Ba2PbSnO6 in P4/mmm by GGA-PBE -> atomic volume 15.6 Å³/atom
N-phase sodium niobate, +1.5% uniaxial strain along [0001] by SevenNet-0 (machine-learned potential) -> atomic volume 12.7 Å³/atom [experiment: unstrained NaNbO3 (R3c): volume = 11.93 Å³/atom (84 K, diffraction)]
YIn3Te4 in I422 by SevenNet-0 (machine-learned potential) -> atomic volume 30.6 Å³/atom
PbSnSe2 in R-3m by MS2 -> atomic volume 27.6 Å³/atom
NbTaAl6 in P4/mmm, at 16 GPa by r²SCAN -> atomic volume 14.3 Å³/atom
RhCo in Pm by GGA-PBEsol -> atomic volume 12.2 Å³/atom
calcium magnesium silicide (CaMgSi) in Pnma, +0.8% uniaxial strain along [001] by PET-OMat-S+D3(BJ) (machine-learned potential) -> atomic volume 21.9 Å³/atom [experiment: unstrained CaMgSi (Pnma): volume = 22.93 Å³/atom (296 K, diffraction)]
MgPbBi2 in P4/mmm, +2.4% biaxial strain in the (001) plane by LDA -> atomic volume 28.3 Å³/atom
MoSSe in P-6m2 by CHGNet 0.3.0+D3(BJ) (machine-learned potential) -> atomic volume 18.5 Å³/atom
isoferroplatinum (Pt3Fe) by GGA-PBEsol (remark: not the ground state) -> atomic volume 14.4 Å³/atom [experiment: volume = 14.42 Å³/atom (diffraction)]
NbMoPt6 in P-6m2, +2% uniaxial strain along [0001] by GGA-PBEsol -> atomic volume 15.3 Å³/atom
CuGaPCl in I212121, -1% biaxial strain in the (100) plane by PET-OMAD-S+D3(BJ) (machine-learned potential) -> atomic volume 19.3 Å³/atom
ZnCdPbO3 in P4mm, at 3 GPa by r2SCAN+rVV10 -> atomic volume 14.7 Å³/atom
Cd2Sn2GeO8 in C2/m by r²SCAN -> atomic volume 13.7 Å³/atom
MnFeCo in I4mm by MEAM (force field) -> atomic volume 11.7 Å³/atom
MnPtAs in F-43m, spins alternating (111) planes by GGA-PBEsol -> atomic volume 17.4 Å³/atom
GaAl2BAs4 in Cm, +0.8% uniaxial strain along [100] by r²SCAN -> atomic volume 20.6 Å³/atom
Ti2GeSi3 in C222, +2.4% uniaxial strain along [001] by GGA-PBE -> atomic volume 15.0 Å³/atom
In4GaP2As3 in Imm2 by r2SCAN+rVV10 -> atomic volume 25.9 Å³/atom
Pb2SnTiO6 in P4mm by LDA+U -> atomic volume 12.9 Å³/atom
SrSnZr2O6 in P4/mmm, at 4 GPa by SevenNet-0+D3(BJ) (machine-learned potential) -> atomic volume 14.2 Å³/atom
NbNiSi in P4222 by GGA-PBE -> atomic volume 15.6 Å³/atom
ZrV4N5 in Immm, -1.2% uniaxial strain along [100] by GFN1-xTB (tight binding) (remark: doubtful: it relaxed to a cell whose proportions differ from the given one's by over 8%) -> atomic volume 8.6 Å³/atom
potassium metaarsenate (KAsO3) in Fd-3m, at 12 GPa by GGA-PBE -> atomic volume 11.8 Å³/atom [experiment: KAsO3 (P21/c) at ambient pressure: volume = 17.18 Å³/atom (100 K, diffraction)]
TiGeSi in F222, +3% uniaxial strain along [001] by PET-OMat-S (machine-learned potential) -> atomic volume 15.4 Å³/atom
TaNbO5 in Pmc21, +1.2% biaxial strain in the (010) plane by PET-MAD-S 1.6 (machine-learned potential) -> atomic volume 18.2 Å³/atom
RuCuAl2 in Cmmm, -1.5% biaxial strain in the (100) plane by GGA-PBEsol -> atomic volume 12.9 Å³/atom
Ga3AsSb2 in P3m1 by GGA-PBE -> atomic volume 27.9 Å³/atom
MoO3-II in P21/m, +0.5% uniaxial strain along [010] by rev-vdW-DF2 -> atomic volume 12.8 Å³/atom [experiment: unstrained MoO3 (Pnma): volume = 12.68 Å³/atom (diffraction)]
indium(III) oxide (In2O3) in Pnma by r²SCAN -> atomic volume 11.9 Å³/atom [experiment: In2O3 (R-3c): volume = 12.61 Å³/atom (diffraction)]
Ba2TiSnO6 in Amm2, +0.8% uniaxial strain along [001] by rigid-ion Morse (force field) (remark: doubtful) -> atomic volume 13.5 Å³/atom
In2AsBi in P-4m2 by GGA-PBEsol -> atomic volume 25.7 Å³/atom